| formula | space group | case | method | remark | result | expt. |
|---|---|---|---|---|---|---|
| cubic yttrium titanium fluoride YTiF6 | Fm-3m, no. 225 | - | DFT (r2SCAN) | - | volume per atom 18 A^3/atom | - |
| trigonal calcium lead chloride Ca2PbCl6 | P-31m, no. 162 | - | vdW-DF-cx | - | computed bandgap 4.0 eV | - |
| monoclinic Mg8Pt4Pd2ZnAu | P2/m, no. 10 | - | DFT (PBEsol) | - | volume per atom 16 A^3/atom | - |
| NbTa2Fe3 | P4/mmm | - | DFT (LDA) | - | mean density of states in a window of roughly ±0.2 eV centred on E_F 0.863 states/eV per atom; spin polarisation in the vicinity of the Fermi level 54.28 %; VRH shear modulus G 63.98 GPa; VRH-averaged elastic modulus E 176.9 GPa; elastic stiffness c11 351.3 GPa; elastic stiffness c12 198.7 GPa | - |
| C4Cl4S3 | P-1 | at 4.5 GPa | CAM-B3LYP | - | computed bandgap 5.7 eV | - |
| cubic strontium lutetium iron oxide Sr2LuFeO6 | Fm-3m, no. 225 | -1% biaxial strain in the (001) plane | TM | not the ground state | largest local spin magnetic moment μ_spin 2.330 μB | - |
| tetragonal intermetallic Pd3Ag2 | P4/mmm, no. 123 | +2% biaxial strain in the (001) plane, other dimensions held | hybrid DFT (HSE06) | - | computed bandgap 0.0 eV | - |
| monoclinic BeZnSi2As4 | C2, no. 5 | - | DFT (r2SCAN) | - | volume per atom 20 A^3/atom | - |
| tetragonal intermetallic WRh4Al3 | I4/mmm, no. 139 | - | DFT (PBEsol) | without LO-TO splitting | maximum zone-center phonon frequency (no LO-TO splitting) 358 cm^-1 | - |
| monoclinic intermetallic Sc3CoRh2Pt6 | C2/m, no. 12 | -2.4% biaxial strain in the (001) plane | hybrid DFT (HSE06) | - | computed bandgap 0.0 eV | - |
| trigonal lanthanum tin bromide La2SnBr2 | P-3m1, no. 164 | - | GW (G0W0 from HSE06) | - | computed lowest direct bandgap 0.855 eV | - |
| copper aluminate spinel | - | -1% uniaxial strain along [001] | DFT (PBEsol) | - | net magnetization 0.1 μB/atom | - |
| higher manganese silicide Mn4Si7 | - | -1.6% uniaxial strain along [001] | AM05 | - | computed bandgap 0.8 eV | unstrained Mn4Si7 (P-4c2): band gap 0.6 eV (from intrinsic conduction above 500 C, compositions MnSi1.73 to MnSi1.75) |
| monoclinic intermetallic Co3Ag2Cu2 | Cm, no. 8 | - | MVS | - | mean density of states in a window of roughly ±0.2 eV centred on E_F 0.856 states/eV per atom; spin polarisation in the vicinity of the Fermi level -69.29 %; largest local spin magnetic moment μ_spin 1.961 μB | - |
| cubic lead aluminum niobium oxide Pb2AlNbO6 | Fm-3m, no. 225 | - | SevenNet-l3i5 (machine-learned potential) | - | volume per atom 13 A^3/atom | - |
| MgC2 | P42/mnm | +1.5% biaxial strain in the (110) plane | rSCAN | - | m_e* 0.44 m₀ | - |
| orthorhombic lanthanum yttrium bismuth telluride La2YBiTe2 | Imm2, no. 44 | +2.4% uniaxial strain along [001] | DFT (r2SCAN) | - | maximum first-shell Te–neighbour separation r_max 3.311 angstrom; average Poisson strain -0.796 % | - |
| tetragonal barium zirconium oxide Ba4Zr3O10 | I4/mmm, no. 139 | at 4 GPa | DFT (PBEsol) | - | volume per atom 15 A^3/atom | - |
| ScSb3Se4Te2 | - | freestanding sheet | LAK | - | computed bandgap 1.2 eV | - |
| orthorhombic intermetallic Ag2Al | Pmmn, no. 59 | -1.5% biaxial strain in the (001) plane | DFT (LDA) | - | mean density of states in a window of roughly ±0.2 eV centred on E_F 0.307 states/eV per atom; total energy per atom referenced to zero strain 4.054 meV atom⁻¹; average in-plane stress (tensile positive) -2.944 GPa | - |
| Ba2SrCu3In9 | Fmm2 | on the lattice of Ba2SrAu3In9 | DFT (PBEsol) | - | mean density of states in a window of roughly ±0.4 eV centred on E_F 0.456 states/eV per atom | - |
| rhombohedral intermetallic CoAgBi6 | R-3, no. 148 | - | DFT (r2SCAN) | - | computed bandgap 0.0 eV | - |
| delta-AuSn | P63/mmc | -1.5% uniaxial strain along [0001] | AM05 | - | volume per atom 23 A^3/atom | unstrained AuSn (P63/mmc): volume 22.35 Å³/atom (diffraction) |
| schreibersite (Fe2NiP) | - | - | DFT (PBE) | - | a-axis lattice constant 8.975 angstrom; c-axis length 4.369 angstrom | a = 9.04, c = 4.462 Å (rhabdite, Ni3P type, single crystal, natural meteorite crystal, X-ray diffraction) |
| cubic zinc titanium bromide ZnTiBr6 | Fm-3m, no. 225 | - | PBEsol+U | - | volume per atom 32 A^3/atom | - |
| rhombohedral intermetallic Li4RhAg3 | R-3m, no. 166 | - | PET-MAD-S 1.6 (machine-learned potential) | - | elastic stiffness c44 15.19 GPa; Hill-averaged Poisson ratio 0.361; aggregate compressional wave velocity V_P 3.475 km/s; v_t (polycrystal) 1.622 km/s; Debye temperature Θ_D from the average sound velocity 224.0 K | - |
| tetragonal Cu2GeAs2 | I-42d, no. 122 | - | PET-OMat-S (machine-learned potential) | - | lowest zone-center optical phonon frequency (negative if imaginary) -87.93 cm^-1 | - |
| FeB-type TiSi | Pnma | +1.2% shear strain between [001] and [100] | DFT (PBEsol) | - | mean density of states in a window of roughly ±0.2 eV centred on E_F 0.299 states/eV per atom; total energy per atom referenced to zero strain 0.670 meV atom⁻¹; shearing stress 1.227 GPa | - |
| hexagonal intermetallic Hf6SnBi2 | P-62m, no. 189 | - | DFT (r2SCAN) | - | mean density of states in a window of roughly ±0.2 eV centred on E_F 0.361 states/eV per atom | - |
| tetragonal titanium tritelluride | P4/mmm, no. 123 | on the lattice of SnTe3 | HSE12s | - | computed bandgap 0.0 eV | - |
| monoclinic Tl2SnF2Cl4 | C2/m, no. 12 | - | vdW-DF-cx | doubtful: it includes the strain energy of another functional's geometry | ΔH_f -1.6 eV per atom | - |
| trigonal In4Al2P5As | P3m1, no. 156 | - | GFN1-xTB (tight binding) | - | VRH shear modulus G 25.18 GPa; VRH-averaged elastic modulus E 66.93 GPa; elastic stiffness c11 102.4 GPa; elastic stiffness c12 48.53 GPa; elastic stiffness c13 43.31 GPa; elastic stiffness c33 111.8 GPa | - |